We ran GGA-PBE on ordered Al₀.₂₅In₀.₂₅Ga₀.₅Sb in P-4m2 and found that its lattice constant a is 4.474 Å, its lattice constant c is 12.66 Å, its density is 5.035 g/cm³, its mean distance to the nearest neighbour is 2.723 Å, its shortest distance from Al to its first shell of neighbours is 2.712 Å and its longest distance from Al to its first shell of neighbours is 2.712 Å. When arsenopyrite (iron arsenide sulfide) (+4.5% [100]/[010] shear strain) is calculated with GGA-PBEsol, the energy relative to the unstrained cell is 12.40 meV/atom and the shear stress is 6.336 GPa. We ran GGA-PBE on CoMgF₄ in Cmmm and found that its largest spin moment on one atom is 2.640 μB. When ordered Ta₀.₅Nb₀.₅N in P-6 (-2.4% (0001) biaxial strain) is calculated with GGA-PBE, the strain normal to the (0001) plane is 1.392 %. We ran GGA-PBEsol on Zr₃Sn₃N₈ in R-3m and found that its theoretical band gap is 1.8 eV. We ran HSEsol on CdSnO₂ in P4/nmm (P = 1 GPa) and found that its theoretical smallest direct gap is 1.903 eV. We ran optB88-vdW on ordered W₀.₇₅Mo₀.₂₅S₁.₇₅Se₀.₂₅ in P3m1 and found that its theoretical smallest direct gap is 0.883 eV. When NiAl₅ in C2/m is calculated with LDA, the theoretical band gap is 0.0 eV. We ran HSE on Sr2TiZrO6 in P4/mmm (on the lattice of Ca2TiZrO6) and found that its theoretical band gap is 4.0 eV. When carbon (C) in R-3m (under uniaxial strain of -0.5% in the [11-20] direction) is calculated with LDA, the lowest optical phonon at the zone centre (negative if imaginary) is 23.57 cm⁻¹. When Ga₃N₂Sb in P3m1 is calculated with TPSS (remark: doubtful), the density of states within about 0.4 eV of the Fermi level is 0.201 states/eV per atom. We ran PBE+D3(BJ) on SbOF in P21/c and found that its lowest optical phonon at the zone centre (negative if imaginary) is 47.02 cm⁻¹, its mean electronic relative permittivity is 4.457 and its long-wavelength refractive index (mean over directions) is 2.111. Experiment gives unstrained Ti3Au (Pm-3n) a volume of 16.54 Å³/atom (diffraction). We ran r²SCAN on beta-Ti3Au in Pm-3n (+1% biaxial strain in the (001) plane) and found that its volume is 17 Å³ per atom. When ZrSn2SiO8 in P3m1 (on the lattice of TiSn2SiO8) is calculated with GGA-PBEsol, the hole mass (harmonic mean over directions) is 3.736 m_e. When cobalt monogermanide (CoGe) in Pm-3m is calculated with LDA, the magnetic moment is 0.3 μB per atom. We ran LDA on Cu₂NiTi₃S₈ in R-3m (+1.6% (0001) biaxial strain) and found that its magnetic moment is 0.0 μB per atom. We ran GGA-PBE on NdYCo8Ga2 in P6/mmm and found that its formation energy is -0.2 eV per atom. We ran PET-OMat-S (machine-learned potential) on ordered Mg₀.₅Cd₀.₅CoO₂ in R3m and found that its volume is 13 Å³ per atom. When Sn2GeSiN4 in Pmc21 is calculated with PET-OMat-S (machine-learned potential), the lowest optical phonon at the zone centre (negative if imaginary) is 57.87 cm⁻¹. When CdPtF₆ in R-3 is calculated with GGA-PBEsol, the formation energy is -1.7 eV per atom. We ran HSE06+D3(BJ) on ordered Mg₀.₂₅Cd₀.₂₅Zn₀.₅S in P3m1 (+1.5% biaxial (0001) strain at constant perpendicular cell length) and found that its theoretical smallest direct gap is 2.744 eV. When ordered Mg₀.₅Cd₀.₅Ga₂O₄ in F-43m (-2% (001) biaxial strain) is calculated with GGA-PBE, the energy relative to the unstrained cell is 5.006 meV/atom and the mean in-plane stress, positive in tension is -3.452 GPa. When Pb₃In₂O₅F₂ in I4/mmm is calculated with LDA+U, the hole mass (harmonic mean over directions) is 0.760 m_e. When TiBi₂FeO₆ in C2/m is calculated with GGA-PBEsol, the density of states within about 0.2 eV of the Fermi level is 0.475 states/eV per atom and the spin polarisation near the Fermi level is -54.17 %. Experimentally, CaTiO3 (perovskite, Pnma) has a band gap of 3.5 eV (approximate). When cubic calcium titanium trioxide in Pm-3m is calculated with r²SCAN, the theoretical band gap is 2.3 eV. We ran SevenNet-0 (machine-learned potential) on EuGa3Al in I4mm (remark: without LO-TO splitting) and found that its highest zone-center phonon is 285 cm⁻¹. We ran r²SCAN on YAl₃N₄ in Pm-3m (fixed ScAl₃N₄ cell) and found that its mean distance to the nearest neighbour is 2.094 Å and its mean distance from the Y site to its 6 nearest neighbours is 2.094 Å. We ran GGA-PBEsol on ordered Zr₀.₅Ti₀.₅O₂ in P2/c (+1% (010) biaxial strain) (remark: doubtful) and found that its hole mass (harmonic mean over directions) is 1.696 m_e. In the lab, CaF2 (Fm-3m) shows a band gap of 11.8 eV. When CaF2 in Fm-3m is calculated with r²SCAN, the theoretical band gap is 8.0 eV. When SnSi2 in P3m1 (on the lattice of GeSi2) is calculated with GGA-PBE, the mean distance to the nearest neighbour is 2.363 Å and the mean distance from the Sn site to its 4 nearest neighbours is 2.452 Å. When 3C-SiC in F-43m (-2% biaxial strain in the (001) plane) is calculated with GFN1-xTB (tight binding), the energy relative to the unstrained cell is 10.12 meV/atom and the mean in-plane stress, positive in tension is -7.313 GPa. We ran GGA-PBEsol on MgReSbBi in I4/mmm (at 3 GPa) and found that its lattice constant a is 4.251 Å, its lattice constant c is 18.92 Å, its density is 10.52 g/cm³, its mean distance to the nearest neighbour is 2.892 Å, its shortest distance from Re to its first shell of neighbours is 2.803 Å and its longest distance from Re to its first shell of neighbours is 3.006 Å.